compound & symmetry & system & theory & result & experiment \\
\hline
zinc aluminum selenide (ZnAl2Se4) & P-42m, #111 & +0.75% uniaxial strain along [110] & DFT-HSE06 & V/N 24.1 Å³ per atom & unstrained ZnAl2Se4 (I-4): volume 23.58 Å³/atom (diffraction) \\
magnesium pyrovanadate (Mg2V2O7) & P-1, #2 & -3% biaxial strain in the (010) plane & DFT-PBEsol & energy difference ΔE with respect to the unstrained lattice 11.58 meV atom⁻¹; direction-averaged in-plane stress σip (positive for tension) -5.163 GPa & - \\
AgBaNaGeSe4 & I-4, #82 & - & TM & computed band gap 1.22 eV & - \\
methane (CH4) & I-43m, #217 & at 2 GPa & PBEsol+D3(BJ) & V/N 7.0 Å³ per atom & - \\